Within HSEsol, CdZn2Te3 in Cc (remark: without LO-TO splitting) is found to have a highest phonon wavenumber at q = 0 (without LO–TO splitting) of 186 1/cm.
In the lab, Ga2Ca3Si3O12 (Ia-3d) shows a volume of 10.85 Å³/atom (diffraction). Ga2Ca3Si3O12 garnet was studied in DFT-r2SCAN, where its atomic volume equals 10.8 Å³/atom.
bct Sn in I4/mmm was studied in r²SCAN+rVV10, where its net magnetic moment μ equals 0.00 μ_B/atom.
Within DFT-r2SCAN, Ga2CaTe4 in Cccm is found to have a r2SCAN phonon thermal conductivity in the a direction at 300 K from Boltzmann transport theory of 1.88 W/(m K), a r2SCAN lattice thermal conductivity κ_L in the b direction at 300 K from the phonon Boltzmann equation of 0.84 W/(m K), a κ_L along c at 300 K (r2SCAN-BTE) of 0.81 W/(m K), a phonon mean free path at which the normalized cumulative κ_L reaches 0.5 (BTE with r2SCAN, T = 300 K) of 16.2 nm, a κ_L (avg., isotopically pure, 300 K, r2SCAN-BTE) of 1.19 W/(m K) and a 4ph scattering rate Γ_4ph normalised by the total rate for heat-carrying modes at 300 K (BTE with r2SCAN force constants) of 10.5 %.
Within DFT-HSE06, Ta2InBiO8 in P2/c is found to have a calculated E_g^dir of 4.75 eV and a calculated electronic band gap E_g with SOC included of 4.16 eV.
In the lab, Al2O3 (hexagonal, R-3c) shows a thermal conductivity of 30 W/(m K). Within Boltzmann equation in the hybrid HSE06, Al2O3 in Pna21 is found to have a coherence fraction κ_C/κ_L at 300 K (HSE06, BTE) of 13.25 %, a ratio of largest to smallest principal lattice thermal conductivity at 300 K from the phonon Boltzmann equation at the HSE06 level of 1.34, a phonon thermal conductivity κ_ph in the direction where it is lowest, from the Boltzmann equation with HSE06 at 300 K of 7.59 W/(m K), an avg. phonon linewidth/frequency (300 K, BTE, HSE06) of 1.26 % and a HSE06 lattice thermal conductivity κ_lat at 300 K, averaged over x, y and z of 8.54 W/(m K).
Pd3BaAs in Imma was studied in DFT-r2SCAN, where its ρ equals 8.10 g/cm³, its energy above the lowest-energy combination of other phases equals 46 meV/atom, its cohesive energy E_c equals 4.16 eV/atom and its DOS at E_F equals 0.28 per eV per atom.
Pd3MnO6 in Cmmm was studied in r²SCAN+U (remark: without scattering by spins), where its r2SCAN+U phonon thermal conductivity in the a direction at 300 K from Boltzmann transport theory equals 23.05 W/(m K), its lattice contribution to the thermal conductivity along b at 300 K (Peierls–Boltzmann equation, r2SCAN with a Hubbard U correction) equals 18.60 W/(m K), its r²SCAN+U Boltzmann transport lattice thermal conductivity κ_lat along [001] at 300 K equals 28.54 W/(m K), its r2SCAN+U Boltzmann-transport lattice thermal conductivity κ_l along the highest-κ direction at 300 K equals 28.54 W/(m K) and its average lattice thermal conductivity of the isotopically pure crystal at 300 K (BTE, r2SCAN+U) equals 24.04 W/(m K).
Within r²SCAN+rVV10, Sn2TlSe3 (112) in Immm is found to have an E_surf of 0.32 J/m2.
Within r²SCAN+rVV10, the (0001) surface of Nd2N in R-3m is found to have an E_surf of 0.93 J/m2.
Within r²SCAN+rVV10, Li2K2Te5 in Cmcm is found to have a shear modulus of elasticity of 11 GPa and a modulus of elasticity of 27 GPa.
Ge3Te4 in R3m was studied in rev-vdW-DF2, where its net magnetic moment μ equals 0.00 μ_B/atom.